According to GGA-PBEsol, the (0 0 1) facet of MnP-type ZrTe (14.0 Å film) (remark: doubtful: it includes the strain energy of another functional's geometry) has a surface energy of 1.2 J/m2.
According to GGA-PBE, neutral interstitial W (W_i) in Mo3WSe4Te4 (P3m1) (36-atom cell) has a calculated gap between filled and empty levels of 0.000 eV.
According to HSEsol, the (1 1 0) facet of zinc-blende AlAs (F-43m) (4.0 Å film) has a calculated smallest direct gap of 2.902 eV. Measurements on bulk AlAs (zincblende, F-43m) find a smallest direct gap of 3.14 eV (300 K, transmission).
At the LDA level, a (110) film of PtGa (about 10 Å thick) shows a density of states within about 0.2 eV of the Fermi level of 0.369 states/eV per atom.
At the HSEsol level, a 2D slab of GaAl5Se3S3 shows a calculated band gap of 2.8 eV.
At the LDA level, Mg substituting for Li in InLiO (P4/mmm) (under -1.5% of biaxial strain in the (001) plane (on the ordered crystal's own axes), 12.5% Mg) shows a density of states within about 0.4 eV of the Fermi level of 0.131 states/eV per atom.
At the GGA-PBEsol level, Ni5Y (P6/mmm) shows a lattice constant a of 4.806 Å and a lattice constant c of 3.900 Å. Experimentally, it has a = 4.892, c = 3.975 Å.
According to GGA-PBEsol, the (1 0 0) facet of C54 TiGe2 (3.7 Å film) has a surface energy of 1.6 J/m2.
At the r2SCAN+D3(BJ)-ATM level, the (1 0 0) facet of ScBaO2I (Cmcm) (9.1 Å film) (remark: doubtful: it includes the strain energy of another functional's geometry) shows a surface energy of 1.3 J/m2.
According to HSE06@PBE, the (0 0 1) facet of GeSiO4 (C2) (19.0 Å film) has a calculated band gap of 5.1 eV.
At the optB86b-vdW level, a neutral S antisite on the Mo site (S_Mo) in MoZrS4 (P-6m2) (54-atom cell) shows a density of states within about 0.4 eV of the Fermi level of 0.331 states/eV per atom.
At the GGA-PBEsol level, the (1 1 0) facet of chalcopyrite AlAgSe2 (8.4 Å film) shows a calculated smallest direct gap of 1.808 eV. Measurements on bulk AlAgSe2 (I-42d) find a band gap of 2.55 eV.
According to PBE0@PBE, a sheet of SnGeS2 (Pmc21) (1 layer) (remark: doubtful) has an electron affinity of 3.0 eV.
At the PET-MAD-S 1.6 (machine-learned potential) level, Al2AsP (P-4m2) shows a highest zone-centre vibration of the computed cell of 408.0 cm⁻¹ and an energy of mixing from AlP and AlAs in the F-43m structure of 7.524 meV/atom.
At the PBE+D3(BJ) level, a neutral vanadium antisite on the W site in VWS4 (Amm2) (under -3% of biaxial strain in the (10-10) plane, 24-atom cell, from the pure elements) shows a formation energy of -0.1 eV.
According to LDA, the (001) surface of NbS2 (P42/mnm) (8.2 Å film) has a density of states within about 0.2 eV of the Fermi level of 0.545 states/eV per atom.